cattierite (cobalt disulfide), (100)-oriented surface / r²SCAN / electron work function 4.8 eV
CdAlSbTe (#160), temperature: 600, bands: hse06, doping: 19 / Boltzmann transport at a constant relaxation time (r2SCAN's bands fitted to HSE06's, with spin-orbit coupling) / Seebeck coefficient at 600 K and an electron concentration of 10¹⁹ cm⁻³ in the constant relaxation time approximation -360 μV/K / m*_cond (10¹⁹ electrons/cm³, 600 K) 0.25 mₑ / Fermi surface complexity factor at an electron concentration of 10¹⁹ cm⁻³ and 600 K 5.8 / maximum n-type power factor at 600 K (τ = 10 fs) 64.6 μW/(cm K²) / best-axis power factor S²σ at optimal electron doping at 600 K for a relaxation time of 10 fs 77.6 μW/(cm K²) / ratio of the maximum n-type power factor along the best axis to the worst-axis power factor at the same carrier concentration and 600 K 2.1
Ac6IrO12 (#148) / r²SCAN / mass per unit volume 8.66 g/cc / formation energy ΔEcp relative to the most competing phases 9 meV atom⁻¹ / crystal binding energy relative to isolated atoms 6.34 eV atom⁻¹
Sn(SO4)2 (tin(IV) sulfate) (#15) / r2SCAN+rVV10 / shear modulus G 13 GPa / modulus of elasticity 31 GPa
La3Bi3O11 (#201) / r²SCAN / polarised reflectance contrast ΔR at 633 nm 0 points / avg. imaginary dielectric constant from band-to-band transitions (800–2500 nm) 2.7 / spectrally averaged (700–1350 nm) volume-normalised absorption of a small nanosphere in water 2.71 μm² per μm³ / spectrally averaged (400–700 nm) volume-normalised absorption of a small nanosphere in water 3.1 μm² per μm³
YRu3B2 (#191), gap: HSE06 / r2SCAN, with independent particles / thickness for OD 3 at 193 nm 59 nm / optical constant n of the film at a wavelength of 193 nm 1.99 / k_film(193 nm) 1.79
Sr2In2SeS4 (#164) / HSE06+D3 / computed Eg 1.0 eV
Ca2InN (#63) / anisotropic Eliashberg theory in PBEsol / critical temperature within the anisotropic Migdal–Eliashberg formalism 2.3 K [experiment: superconducting temperature 0.6 K (from the heat capacity's jump, on a polycrystal)]
SrSi2 (strontium disilicide) (#191) / G₀W₀@r2SCAN / G0W0 electron lifetime at 2 eV 5.2 fs / G0W0 electron inelastic scattering length at 2 eV 5.6 nm / G0W0 electron inelastic scattering length at 5 eV 1.2 nm / τh at 2 eV (G₀W₀) 4.8 fs / inelastic mean free path (IMFP) of 2 eV holes from G₀W₀ 2.2 nm
cementite (Fe3C) (Pnma), (021) surface / r²SCAN / surface energy per unit area 2.2 J/m²
CsTe2O6 (#166) / r²SCAN / E_form -1.3 eV atom⁻¹
(20-21)-oriented Ag3In2 surface (#164) / r²SCAN / electron work function 4.2 eV
HfSnO4 (Cmmm) / HSE06 / phonon thermal conductivity in the direction of highest conductivity at room temperature from HSE06 Boltzmann transport calculations 47.83 W/mK
Mg3HgTe4 (P-43m) / HSE06 / computed Eg 2.0 eV
CaBi2O4 (#12) / r2SCAN+rVV10 / magnetic moment per atom 0.0 μB/atom
Ni7PtSi8 (#2) / r²SCAN / shear modulus G 88 GPa / modulus of elasticity 227 GPa
Cd4ZnO5 (Cmc21), temperature: 300 / r²SCAN / highest principal lattice thermal conductivity (LTC) at room temperature from an r2SCAN phonon BTE calculation 7.08 W/mK / directionally averaged lattice thermal conductivity κl at room temperature for a monoisotopic composition (Peierls–Boltzmann equation, r2SCAN) 5.16 W/mK / 4-phonon to total scattering rate ratio for heat-carrying modes (phonon BTE, r2SCAN, 300 K) 15.4 % / MFP below which phonons contribute 50% of κ_lat at room temperature (r²SCAN, BTE) 15.3 nm / a-axis lattice thermal conductivity at room temperature (r2SCAN, phonon BTE) 3.59 W/mK / r2SCAN lattice thermal conductivity κL in the b direction at room temperature from the phonon Boltzmann equation 4.51 W/mK
La2Ni5C3 (#127) / r²SCAN / visible light transmittance of a film 200 nm thick 0.00 % / negative of the ratio of the real to the imaginary part of the permittivity at 555 nm 0.00 / R at 555 nm 42 % / polarised reflectance contrast ΔR at 555 nm 11 points
Na2SeO4 (P21/c) / the Bethe-Salpeter equation (on r2SCAN's bands) / S1 exciton binding energy (BSE) 1.379 eV / singlet–triplet exchange splitting of the lowest exciton 242.8 meV / splitting between the lowest singlet and the first non-dark singlet 66 meV
Sc7In3 (Immm) / r2SCAN+rVV10 / second-largest principal plasma energy ħω_p as a fraction of the largest 0.76 / solar absorptance of a flat surface 48 % / visible light transmittance of a film 10 nm thick 34 % / negative of the ratio of the real to the imaginary part of the permittivity at 633 nm 0.11 / R at 633 nm 51 % / polarised reflectance contrast ΔR at 633 nm 7 points
CeNi2Al (P63/mmc) / r²SCAN / shear modulus G 43 GPa / modulus of elasticity 114 GPa
Ti6C5 (#12) / anisotropic Eliashberg theory in r2SCAN / superconducting transition temperature from anisotropic Eliashberg theory in r2SCAN, including any correction for spin-orbit coupling 0.0 K
NiMnO2(OH) (#36) / HSE06 / computed smallest direct gap 3.80 eV
Ir3Si (I4/mcm), (101) surface / r²SCAN / surface energy per unit area 2.5 J/m²
(310)-oriented SrPd2Au4 surface (#139) / r²SCAN / electron work function 4.0 eV
V2F7 (#60) / r²SCAN / E_form -3.2 eV atom⁻¹
Sr2Pt2Cu (#71) / r²SCAN / ρ(300 K) for 8 nm × 8 nm wire from r2SCAN 21.1 μΩ cm
CdAl2O4 (R-3), (4-3-11) surface / r²SCAN (remark: perhaps lowered by a distortion) / surface energy per unit area 1.4 J/m²
α-cadmium(II) sulfate / BSE on r2SCAN / linear dichroism at the S 1s absorption edge 0.64 Mb / Bethe-Salpeter exciton binding energy Eb of the first S 1s absorption peak -0.5 eV
SrNi2Si2N (#139) / anisotropic Eliashberg theory in r2SCAN / superconducting transition temperature from anisotropic Eliashberg theory in r2SCAN, including any correction for spin-orbit coupling 0.0 K
Mn3Ga2Al2 (I4/mmm) / r²SCAN / magnetic moment per atom 0.5 μB/atom
Tm3Cu4Si4 (Immm) / r²SCAN (remark: 4f moments left out) / magnetic moment per atom 0.0 μB/atom